r2SCAN+rVV10 predicts that PSBr (space group P21/c, no. 14) has a formation energy from the elements of -0.3 eV per atom.
r2SCAN+rVV10 predicts that β-GeSe2 (space group P21/c) has a formation energy from the elements of -0.3 eV per atom. As measured, it has a formation enthalpy of -102 kJ/mol (by combustion calorimetry in fluorine).
hybrid DFT (HSE06) predicts that Ba2MgB2O6 (space group R-3m, no. 166) has a formation energy from the elements of -2.9 eV per atom.
DFT (r2SCAN) gives Pd8Al21 (space group I41/a) a formation energy from the elements of -0.6 eV per atom.